First-principles data

Task: estimate the PBEsol result for N2 V1 W1 (Pmn21).
Answer: electronic density of states near the Fermi level (within about 0.2 eV) 0.638 states/eV per atom

Task: estimate the AM05 result for ordered Ga0.5Al0.5Bi (Pmc21) (remark: doubtful: it includes the strain energy of another functional's geometry).
Answer: formation energy per atom 0.10 eV atom⁻¹

Task: estimate the PBEsol result for Mg2 Pt1 (Fm-3m).
Answer: compression modulus 74 GPa

Task: estimate the PBEsol result for Cr1 Ta2 Ti1 W2 (C2/m).
Answer: lowest optical-branch frequency at the BZ center (negative for an imaginary mode) 116.8 1/cm

Q: What does PET-OMat-S (machine-learned potential) give for Hf1 N5 Ti2 V2 (R-3m) (+1.6% uniaxial strain parallel to [0001])?
A: The energy relative to the unstrained structure is 2.358 meV/atom and the σ_uniaxial (tensile > 0) is 4.818 GPa.

Task: estimate the PBE result for Ag6O2ClBr (P4/mmm).
Answer: formation energy per atom -0.13 eV atom⁻¹

Task: estimate the GFN1-xTB (tight binding) result for Ge1 Si5 (Imm2) (remark: doubtful).
Answer: electron effective mass 0.35 m0

Q: What does PBEsol give for Hf1 N3 Ti1 Zr1 (P3m1) (biaxially strained by +3% in the (0001) plane)?
A: The energy relative to the unstrained structure is 27.15 meV/atom and the average of the two in-plane principal stresses (tension taken as positive) is 13.16 GPa.

Q: What does SevenNet-l3i5 (machine-learned potential) give for actinium dihydride (AcH2) (Fm-3m) (-0.75% uniaxial strain parallel to [111]) (remark: without LO-TO splitting)?
A: The top zone-centre optical mode is 914 1/cm.

Task: estimate the PBE result for LaNi2SnGe (I4mm).
Answer: electronic density of states near the Fermi level (within about 0.2 eV) 0.794 states/eV per atom

Task: estimate the r2SCAN+rVV10 result for fcc copper.
Answer: second-order elastic constant C44 97.27 GPa, Poisson's ratio νH in the Hill approximation 0.344, longitudinal sound velocity vl (polycrystalline) 5.218 km s⁻¹, aggregate shear-wave velocity VS 2.541 km s⁻¹ and θD from elastic constants 378.3 K
In experiments on Cu (Fm-3m), the C44 is 75 GPa (cubic, single crystal, 298 K), the Poisson's ratio is 0.34 (polycrystal, 295 K), the longitudinal speed of sound is 5010 m/s (298 K, rolled), the transverse speed of sound is 2260 m/s (mean value) and the Debye temperature is 315 K (fcc, mean value).

Q: What does PET-OMat-S (machine-learned potential) give for Cd2 Cl1 P1 (P3m1) (remark: without LO-TO splitting)?
A: The top zone-centre optical mode is 291 1/cm.

Q: What does SevenNet-l3i5 (machine-learned potential) give for B2 NiAl (Pm-3m) (remark: without LO-TO splitting)?
A: The top zone-centre optical mode is 275 1/cm.

Task: estimate the PBE result for a freestanding sheet of In1 Sb2 Sc1 Te6.
Answer: computed band gap 0.16 eV

Q: What does PBE+D3 give for As3 I1 Zn2 (C2/c)?
A: The mean atomic volume is 23.7 Å^3/atom.

Q: What does LDA give for Fe4 Nb1 Y1 (F-43m)?
A: The total magnetic moment per atom is 0.90 μB/atom.

Q: What does SevenNet-0 (machine-learned potential) give for Ni1 Pt1 Si1 (F-43m)?
A: The compression modulus is 184 GPa.

Task: estimate the PBE result for Ag3 Br4 Cu1 (R-3m).
Answer: formation energy per atom -0.31 eV atom⁻¹

Q: What does PBEsol give for Fe2 Ge1 S2 Se1 (Pc) (-0.8% uniaxial strain parallel to [001]) (remark: doubtful)?
A: The mh* (harmonic average over directions) is 0.761 m0.

Task: estimate the r²SCAN result for Cd4 Mn2 S3 Se3 (P3m1) (same cell size and shape as Cd4Zn2S3Se3).
Answer: electron effective mass 0.13 m0

Q: What does PBEsol give for hexagonal rubidium antimonide (P63/mmc) (biaxially strained by -1.2% in the (0001) plane)?
A: The energy relative to the unstrained structure is 1.392 meV/atom and the average of the two in-plane principal stresses (tension taken as positive) is -0.379 GPa.

Q: What does PBE give for a freestanding sheet of Br1 Ni1 S1 (same cell size and shape as CrSBr)?
A: The work function φ is 5.28 eV.

Q: What does PBEsol give for Mn2 N1 Zn2 (Cmmm) (same cell size and shape as Mn2Co2N)?
A: The electronic density of states near the Fermi level (within about 0.2 eV) is 0.826 states/eV per atom, the spin polarization ratio near the Fermi energy is -19.15 % and the maximum spin magnetic moment on a single atom is 1.833 μ_B.

Q: What does WC give for hexagonal sodium antimonide (biaxially strained by +1.5% in the (0001) plane)?
A: The computed band gap is 0.40 eV.
Experimentally, Na3Sb (hexagonal, Na3As type, P63/mmc) has a band gap of 1.1 eV (n-type).